HSE06 gives monoclinic Pr3CBr5 (C2/m, monoclinic) (remark: 4f levels left out) a theoretical smallest valence-to-conduction band separation at the same k-point of 2.88 eV and a theoretical fundamental gap including spin–orbit effects of 2.73 eV. r2SCAN predicts that tetragonal ZnTiNb2O8 (P-4m2, tetragonal) has a formation energy from the elements of -2.75 eV/atom. r2SCAN gives orthorhombic Ru7Nb3O20 (Cmmm, orthorhombic) a formation energy from the elements of -1.73 eV/atom. HSE06, as a correction to r2SCAN predicts that the (0001) facet of hexagonal TlGe3TaO9 (P-6c2, hexagonal) has an electron affinity χ calculated with HSE06 of 2.07 eV. In experiments on GdTaO4 (P2/c), the volume is 12.61 Å³/atom (diffraction). r2SCAN+rVV10 predicts that M'-type gadolinium tantalate has an atomic volume of 12.5 Å^3/atom. r2SCAN+rVV10 predicts that orthorhombic NaInGe2 (C2221, orthorhombic) has a shear modulus G of 33 GPa and a Young's modulus of 81 GPa. r2SCAN+rVV10 gives the (31-1) surface of La4LuON4 (C2/m) a work function Φ of 2.12 eV. r2SCAN gives the neutral Cu vacancy (VCu) in tetragonal ordered NiCuGa0.25Al1.75 (P4mm, tetragonal) a net magnetic moment of the vacancy supercell relative to the pristine supercell of 0.00 μB. a calculation of effective masses (r2SCAN on HSE06's structure, without spin-orbit coupling) predicts that wurtzite beryllium selenide has a minimum directional electron effective mass of 0.29 mₑ, a maximum directional electron effective mass of 0.48 mₑ, a m*_DOS,e of 0.67 mₑ, an energy separation to the next conduction band at the CBM of 4.82 eV, a smallest vertical gap to the next band up among states near the conduction band edge of 3.85 eV and an energy of the lowest opposite-spin conduction state above the conduction band minimum of 0.00 eV. r2SCAN+rVV10 predicts that monoclinic Li2Ca6Mg3ZrS12 (Cm, monoclinic) has a crystallographic density Dx of 2.75 g/cc, an energy above the lowest-energy combination of other phases of 36 meV atom⁻¹ and a cohesive energy per atom of 4.77 eV/atom. r2SCAN predicts that tetragonal Ba2CaZrH2O4 (P4/mmm, tetragonal) has a crystallographic density Dx of 5.01 g/cc, an energy above the lowest-energy combination of other phases of 59 meV atom⁻¹ and a cohesive energy per atom of 5.36 eV/atom. r2SCAN+rVV10 gives monoclinic SbP9 (P21/m, monoclinic) an atomic volume of 23.0 Å^3/atom. HSE06, as a correction to r2SCAN+rVV10 predicts that the (010) facet of monoclinic BiGaHf2Ti4O16 (P2/c, monoclinic) has a HSE06 ionisation potential (IP) of 9.09 eV and an electron affinity χ calculated with HSE06 of 5.98 eV. r2SCAN+rVV10 predicts that the (001) facet of monoclinic Cd6Si2As5I5 (C2, monoclinic) has an E_surf of 0.28 J m-2. r2SCAN+rVV10 gives ZnBe2Te3 (P61) a crystallographic density Dx of 5.34 g/cc, an energy above the lowest-energy combination of other phases of 16 meV atom⁻¹ and a cohesive energy per atom of 3.30 eV/atom. the study of a defect (r2SCAN, against HSE06's band edges, with one trapped carrier's self-interaction removed) gives a Cs dopant on a Ba site (CsBa) in orthorhombic BaO3 (Aea2, orthorhombic) a defect formation energy at mid-gap under the most favorable growth conditions of -0.31 eV.